Calculated properties

Within DFT (r2SCAN), Ge2Sb2Te5 (space group Cm) (-3% uniaxial strain along [001]) is found to have a cell volume per atom of 31.3 A^3/atom.
cubic TiGe (space group Fm-3m) was studied in DFT (LDA), where its cell volume per atom equals 16.3 A^3/atom.
trigonal Ga2NP (space group P3m1) (under an applied pressure of 5 GPa) was studied in PBE+D3(BJ), where its cell volume per atom equals 15.2 A^3/atom.
monoclinic Zn2SSe (space group Cm) was studied in Stillinger-Weber (force field), where its cell volume per atom equals 21.4 A^3/atom.
monoclinic In2AlP2As (space group Cm) (-1% strain applied along the [010] axis) was studied in DFT (LDA), where its cell volume per atom equals 24.0 A^3/atom.
Within DFT (PBEsol), alpha-quartz-type BeF2 is found to have a cell volume per atom of 11.3 A^3/atom. In experiments on it, the volume is 11.21 Å³/atom (100 K, diffraction).
monoclinic Nb4As3P (space group C2) (under biaxial strain of +1.6% in the (010) plane) was studied in DFT (PBEsol), where its cell volume per atom equals 17.0 A^3/atom.
Within MACE-MPA-0 (machine-learned potential), monoclinic CoNi3GeSi3 (space group Pm) (under biaxial strain of -1% in the (001) plane) is found to have a cell volume per atom of 12.2 A^3/atom.